Compound  Space group  Case  measured  Theory  Remark  Result
PbMnCl6  Pmma  on the lattice of PbTiCl6  -  r²SCAN  -  largest local magnetic moment (spin contribution) 3.822 μB
GeSn2C3  P3m1, no. 156  under an applied pressure of 8 GPa  -  LDA  -  average volume per atom 13.3 Å3/atom
LiCaSb  P4/nmm, no. 129  +2% isotropic strain within the (001) plane  -  WC  -  lowest zone-center optical phonon frequency (negative if imaginary) 79.86 cm^-1
SbI2  -  sheet  -  MACE-MPA-0 (machine-learned potential)  -  formation energy per atom -0.02 eV per atom
paraelectric LiNbO3  R-3c, no. 167  under an applied pressure of 10 GPa  LiNbO3 (R3c) at ambient pressure: smallest direct gap 4.12 eV (optical absorption)  GGA-PBE  -  calculated direct band gap 2.702 eV
Sn2HfS6  P-3m1, no. 164  -  -  PET-OMat-S+D3(BJ) (machine-learned potential)  -  average volume per atom 22.3 Å3/atom
YLuO3  R32, no. 155  +1% isotropic strain within the (11-20) plane  -  GGA-PBE  -  average volume per atom 14.6 Å3/atom
LiAgClBr  P4/mmm, no. 123  -2.4% isotropic strain within the (100) plane  -  PBE+D3  -  average volume per atom 20.8 Å3/atom
Pt  -  -  volume 15.09 Å³/atom (diffraction)  r2SCAN+rVV10  -  average volume per atom 15.2 Å3/atom
rock-salt SnSb  -  +0.8% isotropic strain within the (001) plane  unstrained SnSb (Fm-3m): volume 28.79 Å³/atom (diffraction)  SevenNet-l3i5 (machine-learned potential)  -  average volume per atom 30.1 Å3/atom
rock-salt ScN  Fm-3m, no. 225  -  band gap 0.9 eV  PBE0  doubtful: the step to a band edge, which was taken from another method's bands, may not hold here  calculated E_g 1.60 eV
La2TiFeO6  P4/mmm  -  -  SevenNet-l3i5 (machine-learned potential)  -  c44 49.40 GPa
Hg3SnSe2Te2  Pmmm, no. 47  -  -  GGA-PBEsol  -  average volume per atom 25.8 Å3/atom
Ti2NbAl5  Pmm2  -3% biaxial strain in the (100) plane, other dimensions held  -  GGA-PBE  -  average DOS within approximately ±0.2 eV of the Fermi level 0.462 states/eV per atom; E(ε) − E(0) 27.12 meV per atom; mean in-plane stress (negative in compression) -9.189 GPa
Ag3Cu3Sn2  R3m  -  -  GGA-PBE  -  average volume per atom 17.3 Å3/atom
CuGa  P4/mmm  -  -  r²SCAN  -  average volume per atom 13.5 Å3/atom
SiO2  Fd-3m  -2.4% uniaxial strain along [001]  -  Vashishta (force field)  -  E(ε) − E(0) 1.133 meV per atom; axial stress under uniaxial loading (tensile positive) -0.820 GPa
Zn3SiTe  Pmmm, no. 47  -  -  PET-MAD-S 1.6 (machine-learned potential)  doubtful: it relaxed to a cell whose proportions differ from the given one's by over 8%  Voigt–Reuss–Hill shear modulus 17.87 GPa; E_Hill 47.56 GPa
Cu2In2S3Se  C2  -1.5% biaxial strain in the (001) plane  -  GGA-PBEsol  -  E(ε) − E(0) 3.028 meV per atom; mean in-plane stress (negative in compression) -1.445 GPa
NbRu  P63/mmc, no. 194  -  NbRu (P4/mmm): volume 15.21 Å³/atom (diffraction)  GGA-PBEsol  -  average volume per atom 17.3 Å3/atom
Cs2PNO6  Pm, no. 6  -  -  GGA-PBEsol  -  average volume per atom 22.4 Å3/atom
hexagonal BN  -  -3% isotropic strain within the (0001) plane  -  GFN1-xTB (tight binding)  -  electron effective mass 0.70 m_e
ScGaAl2N4  Pm, no. 6  -  -  GGA-PBEsol  -  formation energy per atom -1.28 eV per atom
cubic Ba2BiTaO6  Fm-3m, no. 225  under uniaxial strain of +0.75% in the [001] direction  -  GGA-PBEsol  -  direction-averaged hole mass m_h (harmonic mean) 0.360 m_e
In2PAs  F-43m, no. 216  -  -  LDA  doubtful: it includes the strain energy of another functional's geometry  formation energy per atom -0.21 eV per atom
RuCo4Ni2  Cm, no. 8  -1.6% isotropic strain within the (010) plane  -  GGA-PBEsol  -  maximum first-shell bond length around ruthenium 2.511 Å; out-of-plane strain ε_⊥ for the (010) orientation 1.141 %
CaCuP  P63/mmc  +1.5% biaxial strain in the (0001) plane, other dimensions held  -  PET-MAD-S 1.6 (machine-learned potential)  -  E(ε) − E(0) 5.629 meV per atom; mean in-plane stress (negative in compression) 3.181 GPa
GeS2  -  two-dimensional structure, -0.8% equibiaxial in-plane strain  -  HSE06  -  calculated direct band gap 2.823 eV
TaWS2Se2  P3m1, no. 156  -  -  PBE+D3(BJ)  -  average volume per atom 19.3 Å3/atom
Na5Sr2Bi3  I4/mmm, no. 139  -  -  r²SCAN  -  average volume per atom 34.9 Å3/atom
hcp Pd  P63/mmc, no. 194  -  -  r²SCAN  -  lowest zone-center optical phonon frequency (negative if imaginary) 59.51 cm^-1
Pb8SnSiGe2  I4/mmm, no. 139  -  -  LDA  -  mass density 9.178 g/cm3; ⟨d_NN⟩ 3.015 Å; lattice parameter along the a axis 7.164 Å; c-axis length 13.75 Å; ⟨d⟩ from the Pb site to its 10 NNs 3.345 Å